First-principles data

MACE-MPA-0 (machine-learned potential) run on rhombohedral Zr2CrZn3 [R-3m] finished: cell volume per atom = 16.6 Å³ per atom
HSE run on rhombohedral CdHgZn2Te4 [R3m] finished: cell volume per atom = 32.1 Å³ per atom
SevenNet-l3i5 (machine-learned potential) run on rhombohedral GaAlB3N5 [R3m], biaxially strained by -0.75% in the (0001) plane finished: cell volume per atom = 7.8 Å³ per atom
PET-OMAD-S (machine-learned potential) run on tetragonal HfSi5Mo2Ru4 [I4/mmm] finished: cell volume per atom = 13.4 Å³ per atom
PBEsol+D3(BJ) run on tetragonal MgCdSn2Bi4 [I-4] finished: cell volume per atom = 36.0 Å³ per atom
SCAN+rVV10 run on quartz (SiO2) [P3_221] finished: cell volume per atom = 12.3 Å³ per atom [experiment: volume = 12.57 Å³/atom (diffraction)]
SevenNet-l3i5 (machine-learned potential) run on monoclinic Sn6S5Se [C2/m] finished: cell volume per atom = 25.4 Å³ per atom
rVV10 run on Mg2Al2S3Te2 [P-3m1] finished: cell volume per atom = 24.6 Å³ per atom
GGA-PBEsol run on monoclinic Ga3AlNSb3 [Cm] finished: cell volume per atom = 23.3 Å³ per atom
GGA-PBEsol run on rhombohedral BiFeO3 [R3c], biaxially strained by -2% in the (0001) plane finished: cell volume per atom = 11.8 Å³ per atom [experiment: unstrained BiFeO3 (R3c): volume = 12.40 Å³/atom (10 K, diffraction)]
PBEsol+D3 run on tetragonal KRb2TeF [P4/mmm] finished: cell volume per atom = 30.9 Å³ per atom
WC run on rhombohedral PbHg2ZnTe4 [R3m] finished: cell volume per atom = 35.9 Å³ per atom
PET-OMAD-S (machine-learned potential) run on orthorhombic BaAl2Se2Te2 [Cccm], uniaxially strained by +2% along [100] finished: cell volume per atom = 31.8 Å³ per atom
PET-MAD-S 1.6 (machine-learned potential) run on cubic CaSn2 [Fd-3m] finished: cell volume per atom = 28.7 Å³ per atom
r2SCAN+D3(BJ) run on tetragonal ordered Hg0.6Zn0.4Te [I-4m2], uniaxially strained by +1.2% along [001] finished: cell volume per atom = 32.1 Å³ per atom
DFT-LDA run on FeNbF6 [Fm-3m], +0.5% biaxial strain in the (001) plane finished: cell volume per atom = 15.4 Å³ per atom [experiment: unstrained FeNbF6 (R-3): volume = 14.92 Å³/atom (diffraction)]
r²SCAN run on tetragonal CaSnN2 [I-42d] finished: cell volume per atom = 15.8 Å³ per atom
MACE-MPA-0 (machine-learned potential) run on NbCr2C2 [R-3m] finished: cell volume per atom = 10.5 Å³ per atom
GGA-PBEsol run on orthorhombic ordered Sn0.2Ge0.1Si0.7 [Imm2] finished: cell volume per atom = 22.8 Å³ per atom
GGA-PBEsol run on RbInTe2 [I4/mcm] finished: cell volume per atom = 35.3 Å³ per atom
HSE run on tetragonal Na2HgSiS4 [I-42m], uniaxially strained by -1.5% along [110] finished: cell volume per atom = 24.2 Å³ per atom
r2SCAN+rVV10 run on hexagonal NiInBi [P6_3mc] finished: cell volume per atom = 21.8 Å³ per atom
r²SCAN run on Hf3TiTa4Ge4 [I4mm] finished: cell volume per atom = 17.9 Å³ per atom
r2SCAN-L run on CsNbCl6 [R-3], at 2 GPa finished: cell volume per atom = 25.9 Å³ per atom
r²SCAN run on monoclinic Cu2CdGeSSe3 [Cm], at 3 gigapascals finished: cell volume per atom = 21.3 Å³ per atom
r²SCAN run on orthorhombic LaScNi2Al4 [Amm2] finished: cell volume per atom = 17.8 Å³ per atom
r2SCAN+SOC run on c-Zr3N4, biaxially strained by +2% in the (001) plane finished: cell volume per atom = 11.4 Å³ per atom [experiment: unstrained Zr3N4 (I-43d): volume = 10.94 Å³/atom (diffraction)]
TPSSh run on monoclinic Zr2NiS4 [Cm] finished: cell volume per atom = 19.2 Å³ per atom
r²SCAN run on monoclinic Cd2Zn2Se3Te [C2] finished: cell volume per atom = 27.0 Å³ per atom
GGA-PBEsol run on monoclinic Sc4TiO8 [C2/m] finished: cell volume per atom = 12.0 Å³ per atom
r²SCAN run on trigonal Mn7Al2 [P-3m1] (remark: doubtful) finished: cell volume per atom = 13.3 Å³ per atom
GGA-PBEsol run on trigonal TiSi3C4 [P3m1], uniaxially strained by +1.6% along [1-100] finished: cell volume per atom = 11.1 Å³ per atom